DFT results

formula; space group; case; functional; volume per atom [Å³/atom]; measured
ZnO; P42/mnm, #136; -; r²SCAN+D3(BJ); 12.2; ZnO (P63mc): volume 11.90 Å³/atom (293 K, diffraction)
Ca2PdNiZn; Imm2, #44; external pressure of 5 GPa; r2SCAN meta-GGA; 18.8; -
Ir3Rh; Pm-3m; -; HSE12s; 13.7; -
V4W; R-3m, #166; -; r²SCAN+SOC; 13.8; -
Ga3NAs2; Imm2, #44; -; r2SCAN meta-GGA; 18.3; -
InP; P63/mmc, #194; -; DFT-LDA; 20.2; InP (F-43m): volume 25.03 Å³/atom (diffraction)
Al2GaPO7; Cm, #8; -; r2SCAN meta-GGA; 10.4; -
Ag6N2O6SeS; R3, #146; -; GGA-PBEsol; 14.4; -
Ti2MoTe6; C2/m, #12; -; vdW-DF-C09; 25.6; -
scheelite-type HfGeO4; -; -; GGA-PBEsol; 10.3; volume 10.34 Å³/atom (diffraction)
HfW2TiSi4; Pm, #6; -; r²SCAN+SOC; 15.0; -
Ir2CoNi; C2/m, #12; +1.5% uniaxial strain parallel to [100]; HSE06 hybrid DFT; 13.3; -